Computed values

According to r²SCAN, rhombohedral KScS2 [R-3m] has a net magnetic moment μ of 0.00 μB per atom.

At the r2SCAN+U level, orthorhombic CsCoF4 [Pmma] shows a net magnetic moment μ of 0.00 μB per atom.

At the r²SCAN level, hexagonal TiMnB4 [P6/mmm] (remark: the magnetic order is undecided) shows a net magnetic moment μ of 0.47 μB per atom.

At the r²SCAN level, YZrPS2 [Fddd] shows a net magnetic moment μ of 0.00 μB per atom.

According to GGA-PBE, Ba2AuAlGe2 [Pmma] has a net magnetic moment μ of 0.00 μB per atom.

According to r²SCAN, monoclinic VMnP4 [Cm] has a net magnetic moment μ of 0.00 μB per atom.

At the GGA-PBE level, Ti3VFe2P3 [Amm2] shows a net magnetic moment μ of 0.00 μB per atom.

At the BEEF-vdW level, hexagonal AgCrSe2 (silver chromium diselenide) [P63mc] (remark: the magnetic order is undecided) shows a net magnetic moment μ of 0.75 μB per atom. When AgCrSe2 (hexagonal delafossite-type, polar R3m) is measured, the saturation moment per atom is 0.7 μB (single crystal, in a saturating field, pulsed-field magnetization).

At the r2SCAN+rVV10 level, trigonal Tl6SnI10 [P-31c] shows a net magnetic moment μ of 0.00 μB per atom.

According to GGA-PBE, monoclinic CuB6S3 [C2/m] has a net magnetic moment μ of 0.00 μB per atom.

According to GGA-PBE, tetragonal K4BaTe3 [I4/mcm] has a net magnetic moment μ of 0.00 μB per atom.

According to r²SCAN, hexagonal CsKGeF6 [P63mc] has a net magnetic moment μ of 0.00 μB per atom.

At the r2SCAN+rVV10 level, tetragonal PdAu [I41/amd] shows a net magnetic moment μ of 0.00 μB per atom.

According to GGA-PBE, K3Cu3P2 [R-3m] has a net magnetic moment μ of 0.00 μB per atom.

According to r2SCAN+rVV10, trigonal LuMn5Te8 [P3m1] has a net magnetic moment μ of 0.00 μB per atom.

According to r2SCAN+U+rVV10, TiVBr6 [P42/m] has a net magnetic moment μ of 0.00 μB per atom.

According to r²SCAN, orthorhombic Pt2CuAl [Cmmm] has a net magnetic moment μ of 0.00 μB per atom.

At the r2SCAN+rVV10 level, trigonal MgBe2P2 [P-3m1] shows a net magnetic moment μ of 0.00 μB per atom.

At the r²SCAN level, triclinic LiMn(SO4)F [P-1] shows a net magnetic moment μ of 0.00 μB per atom.

At the r2SCAN+rVV10 level, monoclinic GeAs [C2/m] shows a net magnetic moment μ of 0.00 μB per atom.

According to r²SCAN, tetragonal Li2SrSiS4 [I-42m] has a net magnetic moment μ of 0.00 μB per atom.

At the r2SCAN+U level, CrF3 [Pm-3m] shows a net magnetic moment μ of 0.00 μB per atom.

At the r2SCAN+U level, monoclinic CsCr2F6 [C2] shows a net magnetic moment μ of 0.00 μB per atom.

At the r²SCAN level, Li5Ca3MnN6 [R3] shows a net magnetic moment μ of 0.00 μB per atom.